DFT results

compound, symmetry, system, measured, method, remark, result
S1 Se3 Ta1 W1, Pm, -, -, r2SCAN+D3(BJ), -, atomic volume 20.5 Å³ per atom
HfTi2O6, Cm, -, -, DFT (PBEsol), doubtful, average electron effective mass 1.70 m₀
Ga1 Mn1, Pm3̄m, -, -, DFT (PBEsol), -, net magnetization 0.90 μ_B/atom
Hf2 Sn1, Cmmm, +1% (100) biaxial strain, -, DFT (PBEsol), -, lowest q = 0 optical phonon frequency ν_opt (minus sign if imaginary) 85.51 cm-1
Al1 Ca1 Pd1 Si2, I4̄m2, "(100) in-plane biaxial strain of +3.6%, no out-of-plane cell relaxation", -, DFT (PBEsol), -, density of states within about 0.2 eV of the Fermi energy 0.226 states/eV per atom; strain energy 32.04 meV atom⁻¹; mean biaxial stress (tension positive) 7.627 GPa
CdY2Ag, P4/mmm, "+2.4% biaxial strain in the (001) plane, other dimensions held", -, mBEEF, -, density of states within about 0.2 eV of the Fermi energy 0.710 states/eV per atom; mean Fermi speed 4.121 10⁵ m/s; strain energy 11.17 meV atom⁻¹; mean biaxial stress (tension positive) 3.087 GPa
SnO, Pmn21, -, -, rVV10, -, lowest q = 0 optical phonon frequency ν_opt (minus sign if imaginary) 94.42 cm-1
Ba1 Ni2 P2, I4/mmm, -, -, optPBE-vdW, -, lowest q = 0 optical phonon frequency ν_opt (minus sign if imaginary) 93.67 cm-1
NaCuHgHfSSe3, P1, -, -, HSE06 hybrid DFT, -, ΔH_f -0.86 eV per atom
Ga2 Mn1 Ti1, P4/mmm, -, -, optB88-vdW, -, density of states within about 0.4 eV of the Fermi energy 0.665 states/eV per atom; degree of spin polarisation around E_F -4.61 %; maximum local spin moment 2.351 μ_B
B1 Na1 Pt3, P6/mmm, -, -, DFT (PBEsol), -, bulk resistivity at room temperature 7.8 micro-ohm cm
β-YAl₃, R3̄m, -, -, DFT (PBEsol), -, density of states within about 0.4 eV of the Fermi energy 0.343 states/eV per atom; relative energy vs. the P63/mmc polymorph -3.30 meV atom⁻¹
Ba1 Pb1 Sr1, F4̄3m, -, -, DFT-LDA, -, G_H 11.18 GPa; Hill Young's modulus E_H 29.24 GPa; elastic tensor component C11 46.06 GPa; elastic tensor component C12 14.90 GPa; elastic tensor component C44 8.94 GPa; polycrystalline Poisson's ratio ν (Hill average) 0.307
Ca2 O6 Sr1 W1, C2/m, -, -, DFT (PBEsol), -, "G_H 43.12 GPa; Hill Young's modulus E_H 114.9 GPa; polycrystalline Poisson's ratio ν (Hill average) 0.332; polycrystalline longitudinal sound velocity 5.652 km s⁻¹; speed of sound (shear waves, polycrystal) 2.834 km s⁻¹"
Nb10 Ni1 Re1, I4/mmm, -, -, DFT (PBEsol), -, calculated energy band gap 0.00 eV
ST12 Ge, -, -, volume = 20.45 Å³/atom (diffraction), Tersoff (force field), -, atomic volume 21.8 Å³ per atom
Ge1 Nb7, Pm3̄, -, -, HSE06 hybrid DFT, -, calculated energy band gap 0.00 eV
ordered HgS₀.₄Te₀.₆, R3m, -, -, Stillinger-Weber (force field), -, lowest q = 0 optical phonon frequency ν_opt (minus sign if imaginary) 23.23 cm-1
Cu2Ni2AgAuIn4, Cm, -, -, PET-OMat-S (machine-learned potential), -, atomic volume 18.0 Å³ per atom
Ba1 F6 Li1 Zn1, P312, -, -, revTPSS, "doubtful: a missing or small moment may come from starting with too little spin, or none", density of states within about 0.2 eV of the Fermi energy 0.990 states/eV per atom
K2 S3 Sb1 Sc1 Te1, Pm, -, -, r2SCAN meta-GGA, -, atomic volume 27.1 Å³ per atom
Cu1 Ir2 Ni1, I4̄m2, -, -, r2SCAN+rVV10, -, density of states within about 0.2 eV of the Fermi energy 0.878 states/eV per atom; mean Fermi speed 3.276 10⁵ m/s
ordered Hf₀.₇₅Ti₀.₂₅P, P3m1, external pressure of 7.5 GPa, -, BLYP, -, atomic volume 17.4 Å³ per atom
MnBeZn2O4, I-42m, -, -, MS0, -, directional harmonic mean hole mass ⟨1/m_h*⟩⁻¹ 2.888 m₀; maximum local spin moment 4.456 μ_B